Crystal, Space group, Case, Functional, Remark, Result, lab value
orthorhombic ZrRuCo5Ge6, Cmm2, -, PBEsol, -, lattice constant a 4.975 Å; unit-cell parameter b 8.903 Å; lattice parameter c 7.715 Å; crystal density 8.967 g/cm^3; mean nearest-neighbor separation 2.426 Å, -
orthorhombic In3As2Sb, Imm2, [100] axis strained uniaxially by -3%, MACE-MPA-0 (machine-learned potential), -, strain energy Es 4.734 meV/atom; uniaxial stress (tension positive) -1.594 GPa, -
TaWS2Se2, P3m1, -, PBE+D3(BJ), -, lattice constant a 3.290 Å; lattice parameter c 12.35 Å; crystal density 8.417 g/cm^3; mean nearest-neighbor separation 2.480 Å; shortest Se–neighbor distance in the first coordination shell 2.546 Å; longest center-to-vertex distance in the Se coordination polyhedron 2.581 Å, -
cubic Pb2NbZrO6, Fm-3m, -, PBE, -, D(E) averaged from about 0.2 eV below to about 0.2 eV above EF 0.405 states/eV per atom, -
rock salt SnTe, Fm-3m, biaxially strained by -1% in the (110) plane, revPBE, -, strain energy Es 1.733 meV/atom; mean in-plane stress (negative in compression) -0.783 GPa, -
hexagonal La2O3, P-3m1, -1.5% biaxial strain in the (11-20) plane, PBE, doubtful, electron effective mass m* 1.42 m₀, -
AlGaNAs, P1, Cm order with 67% unlike pairs, PBEsol, -, D(E) averaged from about 0.4 eV below to about 0.4 eV above EF 0.165 states/eV per atom, -
monoclinic ordered Si2.5Ge0.5N4, Pm, "uniaxial strain ∥ [010]: +2.4%, transverse dimensions constant", LDA, -, orientationally averaged effective hole mass (harmonic average) 0.999 m₀, -
elpasolite Rb2KScF6, Fm-3m, -, WC, -, V/N 18.3 Å3/atom, "volume 18.34 Å³/atom (300 K, diffraction)"
Zn3P2O8, C2/c, "+2.4% uniaxial strain along [001], other dimensions held", PBE, -, electron effective mass m* 0.44 m₀, -
Zn2SSe, P3m1, "+1% biaxial strain in the (0001) plane, other dimensions held", PBE, -, electron effective mass m* 0.13 m₀, -
monoclinic GeSiN2O, P21, -, PBEsol, -, lowest zone-center optical phonon frequency (negative if imaginary) 157.4 cm^-1; one-third of the trace of the high-frequency dielectric tensor 3.712; orientationally averaged refractive index in the long-wavelength limit 1.927, -